Simulation summary

- Mg$_{3}$Cd$_{2}$Zn$_{3}$O$_{8}$ (Cm, No. 8): WC atomic volume 13 Å3/atom
- HfFe$_{2}$B$_{2}$ (I4/mmm, No. 139), biaxial ε$_{∥}$ = +1.5%, (001) plane: DFT (LDA) atomic volume 10 Å3/atom
- hexagonal-diamond Ge (P6$_{3}$/mmc, No. 194), biaxial ε$_{∥}$ = +3%, (11$\bar{2}$0) plane: GFN1-xTB (tight binding) atomic volume 25 Å3/atom [experiment: unstrained Ge (Fd-3m): volume = 22.64 Å³/atom (298 K, diffraction)]
- NaScS$_{2}$ (R$\bar{3}$m, No. 166), +3% uniaxial deformation along [11$\bar{2}$0]: optPBE-vdW atomic volume 21 Å3/atom